Calculated properties

r2SCAN predicts that MgBi2O4 (C2/m) (at 6 GPa) has a cell volume per atom of 13.3 Å3/atom.
PBEsol gives K2InBiI6 (R3) a cell volume per atom of 45.2 Å3/atom.
r²SCAN+D3(BJ) predicts that SnS2 (R-3m) (+1.5% (10-10) biaxial strain) has a cell volume per atom of 23.5 Å3/atom.
rSCAN predicts that Fe6GaGe (P4/mmm) (-1.5% (001) biaxial strain) has a cell volume per atom of 12.0 Å3/atom.
r2SCAN gives Zr6In2N (P4/mmm) a cell volume per atom of 20.2 Å3/atom.
LDA gives BaCaSnBiO6 (F-43m) (at 6 GPa) a cell volume per atom of 13.8 Å3/atom.
r2SCAN predicts that Sn4SSe2Te (R3m) has a cell volume per atom of 28.3 Å3/atom.
WC predicts that Os2Al3Ga (C2) has a cell volume per atom of 14.0 Å3/atom.
r2SCAN gives Ba3Cu6SiGe2 (C2/m) a cell volume per atom of 21.8 Å3/atom.
r2SCAN gives SrBi2O6 (P-31m) (at 7.5 GPa) a cell volume per atom of 14.8 Å3/atom. As measured, SrBi2O6 (P-31m) at ambient pressure has a volume of 15.77 Å³/atom (diffraction).
r2SCAN gives CoNiCuAl2 (P3m1) a cell volume per atom of 12.9 Å3/atom.
MS-PBEl gives Na3AlF6 (I4/mmm) (at p = 5 GPa) a cell volume per atom of 13.4 Å3/atom. As measured, Na3AlF6 (P21/c) at ambient pressure has a volume of 11.79 Å³/atom (295 K, diffraction).